Calculated properties

Compound	Symmetry	System	Functional	Remark	Calculated direct band gap [eV]	experiment
Pb2STe	C2/m, monoclinic	-	WC	-	0.525	-
wurtzite boron phosphide	P63mc, hexagonal	-	GW (G0W0 from PBE)	-	3.620	BP (F-43m): smallest direct gap 4.25 eV (film, photo- and electroreflectance)
ScSbO4	I41/amd, tetragonal	-	hybrid DFT (HSE06)	-	3.941	-
InGa2BN4	Cm, monoclinic	under 20 GPa pressure	HSE06@PBE	-	2.546	-
Ba2SnTiO6	P4mm, tetragonal	-	rSCAN	-	3.377	-
Ba2ZnO3	C2/c	-	PBE0@PBE	-	5.430	-
GaAl4As4Bi	R3m, rhombohedral	-	rSCAN	doubtful: the gap is so narrow that the bands may be crossed or inverted	0.186	-
PbZnSSe	P3m1, trigonal	-	DFT (PBE)	-	1.020	-
GeSb2S2Te2	R3m, rhombohedral	under biaxial strain of +1% in the (0001) plane	DFT (LDA)	-	0.573	-
cubic CsO4Cl	-	under biaxial strain of +1.6% in the (001) plane	PBE0@PBE	-	7.908	-
AgCuO	Cmcm, orthorhombic	-	DFT (PBE)	-	0.945	-
LiAlO2	R-3m	-	revPBE	-	4.104	-
In2Al2BAs5	Cm, monoclinic	under biaxial strain of -3% in the (001) plane	GLLB-SC	-	0.839	-
Al5P3As2	I-4m2, tetragonal	-2.25% equibiaxial strain in (110), other strain components zero	HSEsol	-	2.043	-
indium phosphide (InP)	-	-	DFT (r2SCAN)	-	1.018	band gap 1.34 eV (zincblende, 300 K)
GeSi2	C2/m, monoclinic	-	GW (G0W0 from PBE)	-	0.880	-
wolframite-type scandium tantalate	-	under biaxial strain of -1.5% in the (001) plane	hybrid DFT (HSE06)	-	5.850	-
Cd4SSeTe2	P3m1, trigonal	+1.5% equibiaxial strain in (0001), other strain components zero	HSE06@PBE	-	0.822	-
Sc3AlN4	P21/m, monoclinic	-	optB88-vdW	-	0.324	-
4H-silicon carbide	-	under 10 GPa pressure	hybrid DFT (HSE06)	-	4.453	SiC (cubic, F-43m) at ambient pressure: smallest direct gap 6.0 eV (300 K)
NbOBrI	-	isolated sheet, ε_biax = -1.5% in plane	HSE06@PBE	-	1.888	-
YAlTaNbO8	P2, monoclinic	uniaxial strain ε = +2% along [010]	PBE0@PBE	-	6.216	-
Ge2BiSbSe5	R3m, rhombohedral	-	PBE0	doubtful: the step to a band edge, which was taken from another method's bands, may not hold here	0.698	-
SnGeSeTe	-	sheet, +0.8% uniaxial strain in its plane, at right angles to a shortest lattice vector	DFT (LDA)	-	0.738	-